Simulation summary

Formula & Symmetry & Method & Result & lab value \\
\hline
ZrNi9Sn2 & P4/mmm & r²SCAN & ε_2 at 0.5 eV excluding the intraband (Drude) term 39; ε_2 at 0.75 eV excluding the intraband (Drude) term 57; ε_2 at 1 eV excluding the intraband (Drude) term 65; ε_2 at 1.25 eV excluding the intraband (Drude) term 54; ε_2 at 1.5 eV excluding the intraband (Drude) term 49; ε_2 at 2 eV excluding the intraband (Drude) term 22 & - \\
Fe₃Cr₂P₆TeO₂₄ & R3 & r2SCAN+U shifted to the HSE06 gap & calculated offset of the absorption onset above the band gap 1.20 eV; energy at which direct absorption first reaches 10 per micrometre 3.22 eV; α_direct at λ = 589 nm 0.00 per μm; photovoltaic efficiency limit of a 0.5 μm film from direct optical transitions 2.7 % & - \\
FeReF₆ & C2/m & r2SCAN+U & Curie point temperature 89 K; mean-field ordering temperature 124 K; Weiss constant θ -123 K; spin wave (SW) bandwidth W_SW 22 meV; spin-wave exchange stiffness D 302 meV Å²; exchange stiffness coefficient 1.1 pJ/m & - \\
ErFe₂B₂ & I4/mmm & r²SCAN & cell volume per atom 11.3 Å^3/atom & volume 11.60 Å³/atom (diffraction) \\
RbInICl & R3m & r2SCAN+rVV10 shifted to the HSE06 gap & refractive index at 589 nm (E ⊥ c) 2.07; RI at 589 nm (along c) 2.13 & - \\
PbSb2O6-type manganese antimonate & - & r2SCAN+U & Weiss constant θ -19 K & Curie-Weiss temperature -17 K (metastable trigonal P31m, approximate, fit over 200-300 K, Curie-Weiss fit) \\
Rb3Ac2NpSe6 & C2/m & r2SCAN+rVV10 & NN Np–Se separation 2.99 Å; NN Ac–Se separation 3.11 Å; NN Rb–Se separation 3.44 Å & - \\
AuAlS₂ & C2/c & r²SCAN & conduction-band density-of-states effective mass 0.36 m₀; effective density of states for electrons at T = 300 K 5.4e+18 cm⁻³; energy separation to the next conduction band 1.97 eV; effective mass of holes 0.54 m₀; hole density-of-states effective mass 1.8 m₀; valence band effective density of states N_v at 300 K 5.8e+19 cm⁻³ & - \\
LiNbO₃ (lithium niobate) & Pnma & r²SCAN & main component V_zz of the EFG tensor at Li 0.135 ×10²¹ V/m²; EFG asymmetry (Li) 0.97; magnitude of C_Q(Li) 0.130 MHz; highest ν_NQR(Li) 0.075 MHz; main component V_zz of the EFG tensor at Nb 1.36 ×10²¹ V/m²; EFG asymmetry (Nb) 0.55 & LiNbO3 (R3c): quadrupole coupling 0.0552 MHz (for Li, for ⁷Li) \\
HgIn4Te3 & P2/c & r2SCAN+rVV10 & stiffness matrix element C46 8.5 GPa & - \\
Er2Ti2O5S2 & I4/mmm & r2SCAN shifted to the HSE06 gap & n(0) 2.38; ε_inf 5.69; refractive index n (λ = 589 nm) 2.51; long-wavelength birefringence 0.053; optical birefringence at 589 nm 0.076; energy at which direct absorption first reaches 1 per micrometre 2.74 eV & - \\
YPtGa & Pnma & r²SCAN & number of electrons in occupied 4p states per Ga atom 2.3; occupied Ga 4p band center relative to the Fermi level -2.87 eV & - \\